Simulation summary

According to DFT-r2SCAN, bismuth phosphate (Cmcm) has a volume per atom of 14 Å³ per atom. Measurements on BiPO4 (P21/m) find a volume of 13.44 Å³/atom (diffraction).
According to BEEF-vdW, NiAlAsSe (R3m) has a volume per atom of 22 Å³ per atom.
According to PET-OMat-S (machine-learned potential), CaLaIrCo (Amm2) has a volume per atom of 24 Å³ per atom.
According to rigid-ion Morse (force field), orthorhombic barium metasilicate (+1.2% biaxial strain parallel to (001)) has a volume per atom of 17 Å³ per atom.
At the DFT-PBEsol level, Ti3NbCu2 (P4/mmm) (-1.2% biaxial strain in the (100) plane) shows a volume per atom of 15 Å³ per atom.
At the DFT-PBEsol level, hexagonal lanthanum oxysulfide (+4.5% biaxial strain parallel to (0001)) shows a volume per atom of 20 Å³ per atom. Experimentally, unstrained La2O2S (P-3m1) has a volume of 19.70 Å³/atom (diffraction).
According to DFT-HSE06, rock salt yttrium arsenide has a volume per atom of 25 Å³ per atom. When it is measured, the volume is 24.21 Å³/atom (diffraction).
According to DFT-r2SCAN, LiSeAsS (Cm) has a volume per atom of 21 Å³ per atom.
According to DFT-PBEsol, Rb2ScRuO6 (Fm-3m) has a volume per atom of 13 Å³ per atom.
At the DFT-PBEsol level, Ti4PbSiC2 (P-6m2) shows a volume per atom of 14 Å³ per atom.
According to DFT (LDA), C5H5Cl3GaN (P2_1/c) has a volume per atom of 13 Å³ per atom. Measurements on it find a volume of 14.96 Å³/atom (123 K, diffraction).
At the DFT-PBEsol level, In4CaBi2 (C2/m) shows a volume per atom of 28 Å³ per atom.
According to SevenNet-0 (machine-learned potential), EuAgSeF (P4/nmm) has a volume per atom of 20 Å³ per atom. Measurements on it find a volume of 19.89 Å³/atom (293 K, diffraction).
According to DFT-r2SCAN, FeNi7B4 (Cmm2) has a volume per atom of 9 Å³ per atom.
According to rVV10, C14H10Bi4 (P-1) (remark: doubtful: the k-mesh, or the interpolation on it, may be too coarse) has a volume per atom of 14 Å³ per atom.
At the PET-OMat-S (machine-learned potential) level, MgGeP2 (I-42d) (+2% biaxial strain in the (001) plane) shows a volume per atom of 23 Å³ per atom.
At the PET-OMat-S (machine-learned potential) level, Zr2Ir2Al3Ga (Cm) (+1% biaxial strain parallel to (010)) shows a volume per atom of 17 Å³ per atom.
According to CHGNet 0.3.0 (machine-learned potential), Sr2RuMnO6 (I4/m) (remark: not the ground state) has a volume per atom of 13 Å³ per atom.
According to DFT-r2SCAN, Ag5Cu2Au (Pm) has a volume per atom of 16 Å³ per atom.
At the DFT-r2SCAN level, Ti3Pt4Bi4 (I-42m) (+2% biaxial strain parallel to (100)) shows a volume per atom of 23 Å³ per atom.
At the DFT-HSE06 level, Ce5P4S (Immm) (remark: doubtful) shows a volume per atom of 26 Å³ per atom.
At the r2SCAN+D3(BJ) level, SnZrSe2Te2 (Cm) (-2.4% biaxial strain parallel to (100)) shows a volume per atom of 29 Å³ per atom.
According to DFT-r2SCAN, TiMoCN (R3m) (9 GPa) has a volume per atom of 10 Å³ per atom.
According to r2SCAN+SOC, MgY2 (I4/mmm) (+0.75% biaxial strain parallel to (100)) has a volume per atom of 30 Å³ per atom.
At the PET-MAD-S 1.6 (machine-learned potential) level, Ca4MgCdP2As2 (Cm) shows a volume per atom of 24 Å³ per atom.
At the DFT-PBEsol level, LuMn6Se8 (Fm-3m) (+2% axial strain in the [111] direction) (remark: not the ground state) shows a volume per atom of 28 Å³ per atom.
At the MACE-MPA-0 (machine-learned potential) level, Ti7GaN2 (Fm-3m) shows a volume per atom of 14 Å³ per atom.
According to HSE12s, Nb3WPt8 (Immm) has a volume per atom of 16 Å³ per atom.
At the DFT-r2SCAN level, 1T-palladium diselenide (P-3m1) (+2.4% axial strain in the [0001] direction) shows a volume per atom of 21 Å³ per atom. In the lab, unstrained PdSe2 (Pbca) shows a volume of 21.20 Å³/atom (diffraction).
At the SevenNet-l3i5 (machine-learned potential) level, HfRu3C (Pm-3m) shows a volume per atom of 14 Å³ per atom.
At the PET-OMAD-S+D3(BJ) (machine-learned potential) level, WSSe (P3m1) shows a volume per atom of 18 Å³ per atom.
At the DFT-PBEsol level, Ga6Al2P5Sb3 (R3m) (+0.8% biaxial strain parallel to (11-20)) shows a volume per atom of 24 Å³ per atom.